Simulation summary

We ran MEAM (force field) on MnFeNi6 [P4/mmm] (remark: without LO-TO splitting) and found that its highest zone-center phonon frequency is 309 cm-1. We ran PBE+D3 on černýite (copper cadmium tin sulfide) ((001) in-plane biaxial strain of -2.4%) and found that its energy relative to the unstrained cell is 5.657 meV/atom and its mean in-plane stress, positive in tension is -1.827 GPa. We ran PBE on Ca4CSeI2 [C2/m] and found that its lowest optical phonon at the zone centre (negative if imaginary) is 57.55 cm⁻¹. We ran r2SCAN on lithium metavanadate [C2/c] and found that its net magnetic moment is 0.00 μB/atom. When RhCo2 [P-3m1] ((0001) in-plane biaxial strain of -1%) is calculated with PBEsol, the net magnetic moment is 1.14 μB/atom. We ran MACE-MPA-0 (machine-learned potential) on Li2AuBi [F-43m] (under 7.5 GPa) and found that its volume is 17.5 Å³/atom. In experiments on Li2AuBi (F-43m) at ambient pressure, the volume is 18.38 Å³/atom (diffraction). When chromium nitride [I4/mmm] ((001) in-plane biaxial strain of +1%) is calculated with LDA (remark: doubtful), the density of states within about 0.4 eV of the Fermi level is 0.719 states/eV per atom. When HfSnO4 [Cmmm] (+3% biaxial strain in the (001) plane, other dimensions held) is calculated with PBEsol, the energy relative to the unstrained cell is 26.68 meV/atom and the mean in-plane stress, positive in tension is 11.10 GPa. We ran PBEsol+D3(BJ) on Ga4TeSeS2 [P3m1] and found that its hole mass (harmonic mean over directions) is 0.231 m_e. When GeSSe [P3m1] is calculated with PBE+D3(BJ), the lowest optical phonon at the zone centre (negative if imaginary) is 146.4 cm⁻¹. When PdIr3GeSi [Pmma] (at 9 GPa) is calculated with PBE, the longest distance from Ge to its first shell of neighbours is 2.774 Å and the change in volume is -3.649 %. We ran PBEsol on TiMoN2 [P3m1] and found that its density of states within about 0.2 eV of the Fermi level is 0.415 states/eV per atom and its mean Fermi velocity is 2.492 10⁵ m/s.